Calculated properties

## rhombohedral CoNi2TeO6 in R3, -1.5% biaxial strain in the (0001) plane
PET-OMat-S (machine-learned potential) results
volume: 10.7 Å³/atom

## hexagonal LaEuRu4Al6 in P6/mmm
MACE-MPA-0 (machine-learned potential) results
formation energy: -0.49 eV/atom

## orthorhombic YIn2GaN4 in Pmm2
PBE results
volume: 12.8 Å³/atom

## α-Mg2SiO4, +1.5% uniaxial strain along [100]
r2SCAN results
lattice constant a: 10.31 Å
lattice constant b: 5.939 Å
lattice constant c: 4.737 Å
density: 3.220 g/cm³
mean distance to the nearest neighbour: 1.757 Å
shortest distance from Mg to its first shell of neighbours: 2.060 Å
experiment: Mg2SiO4 (Pnma): a = 10.205, b = 5.984, c = 4.754 Å (295 K, diffraction, on the paper's own axes); unstrained Mg2SiO4 (forsterite, Pnma): density 3.21 g/cm³ (given as specific gravity)

## cubic Cs4SnS4 in P-43m, +1.2% biaxial strain in the (001) plane
HSE06@PBE results
calculated smallest direct gap: 3.432 eV

## Al4PAs3 in R3m, -3% biaxial strain in the (0001) plane
PBEsol results
volume: 21.3 Å³/atom

## rhombohedral GeS in R3m, +2% uniaxial strain along [0001]
PBEsol results
energy relative to the unstrained cell: 0.897 meV/atom
uniaxial stress, positive in tension: 0.856 GPa

## trigonal YScInN3 in P3m1
SevenNet-l3i5 (machine-learned potential) results
shear modulus (Hill average): 88.59 GPa
Young's modulus (Hill average): 228.3 GPa
elastic constant C11: 319.6 GPa
elastic constant C12: 128.9 GPa
elastic constant C13: 106.4 GPa
elastic constant C33: 300.4 GPa

## orthorhombic ordered GeS0.5Se0.5 in Pmc21
rVV10 results
bulk modulus: 29 GPa

## TaS2, sheet, -1.6% biaxial strain in its plane
PBEsol results
lowest optical phonon at the zone centre (negative if imaginary): 232.3 cm⁻¹

## tetragonal Cd2ZnS3 in I-4m2, +3% uniaxial strain along [100]
LDA results
calculated band gap: 0.96 eV

## monoclinic FeCo2PtB4 in Pm
PBEsol results
remark: doubtful
density of states within about 0.2 eV of the Fermi level: 0.240 states/eV per atom

## MnFePdNi5 in P4/mmm
MACE-MPA-0 (machine-learned potential) results
bulk modulus: 181 GPa

## L10 NiZn in P4/mmm
PBE results
density of states within about 0.2 eV of the Fermi level: 0.313 states/eV per atom
mean Fermi velocity: 7.029 10⁵ m/s
energy relative to the CsCl type structure: -15.86 meV/atom

## Ti2NbMoAl12 in Pmmm
PBEsol results
volume: 15.4 Å³/atom

## tetragonal Sr2HfSnO6 in P4/m
PBE+U results
electron effective mass: 0.46 m_e

## orthorhombic ordered PbS0.25Se0.75 in Pmm2, started as Pmm2
r2SCAN+rVV10 results
remark: doubtful
electron effective mass: 0.16 m_e

## trigonal ordered Ga0.25Al0.75N in P3m1, -1% biaxial strain in the (0001) plane
PBEsol results
lowest optical phonon at the zone centre (negative if imaginary): 127.9 cm⁻¹
mean electronic relative permittivity: 4.809

## rhombohedral Er2Mn5Fe6Co6 in R-3m
PBE results
formation energy: -0.04 eV/atom

## trigonal La3Ti2AlO9 in P-3m1, +1.5% shear strain between [0001] and [11-20]
PBEsol results
magnetic moment: 0.05 μB/atom

## LiCuO in Cmme
LDA results
hole mass (harmonic mean over directions): 0.851 m_e

## rhombohedral ordered Sc0.6In0.4N in R-3m
PBEsol results
lattice constant a: 3.234 Å
lattice constant c: 38.91 Å
density: 6.143 g/cm³
mean distance to the nearest neighbour: 2.255 Å

## orthorhombic Ga2AlSb3 in Imm2, +3% uniaxial strain along [100]
PBE results
remark: without LO-TO splitting
highest zone-center phonon: 296 cm-1

## alpha-quartz SiO2 in P3221
MACE-MPA-0 (machine-learned potential) results
energy relative to the P6222 structure: -3.31 meV/atom